TiTe2S (P21/m, No. 11) | LDA (remark: doubtful: it includes the strain energy of another functional's geometry) | energy of formation -0.75 eV/atom
AlCo2Ga (Fm-3m, No. 225) | r2SCAN+SOC | density of states within about 0.2 eV of the Fermi level 0.491 states/eV per atom
Li3Ag2AuF6 (C2/m, No. 12) | HISS+SOC | mean electron mass 2.28 m_e
MgPtPdAl (F-43m, No. 216) | SevenNet-l3i5 (machine-learned potential) (remark: without LO-TO splitting) | top optical phonon 267 cm-1
GaAlB2N4 (Cm), -2.4% biaxial strain in the (100) plane, other dimensions held | HSE06 | calculated smallest direct gap 5.521 eV
MgGa5O8 (F-43m, No. 216) | BLYP (remark: doubtful: it includes the strain energy of another functional's geometry) | energy of formation -1.89 eV/atom
KLiHgS2 (I-4m2, No. 119) | PET-MAD-S 1.6 (machine-learned potential) | volume 23.4 Å³/atom
Ti2Sn2O7 (C2/m) | r2SCAN (remark: without LO-TO splitting) | top optical phonon 742 cm-1
CdI2-type SiS2 (P-3m1, No. 164), under uniaxial strain of +1% in the [11-20] direction, other dimensions fixed | PET-OMat-S+D3(BJ) (machine-learned potential) | lowest optical phonon at the zone centre (negative if imaginary) 228.0 cm⁻¹
AgGaGeSe4 (I-4, No. 82) | SCAN+rVV10 | calculated smallest direct gap 1.469 eV; vs experimental value: Ag0.5Ga0.5Ge0.5Se2 (alloy, I-42d): band gap = 1.86 eV
RbFeS2 (C2/c, No. 15) | GAM | largest spin moment on one atom 3.279 μB; vs experimental value: ordered moment = 1.8 μB (powder, for Fe, neutron diffraction)
Ca6Mg3AgAu2 (Cmmm, No. 65) | PBEsol | volume 26.5 Å³/atom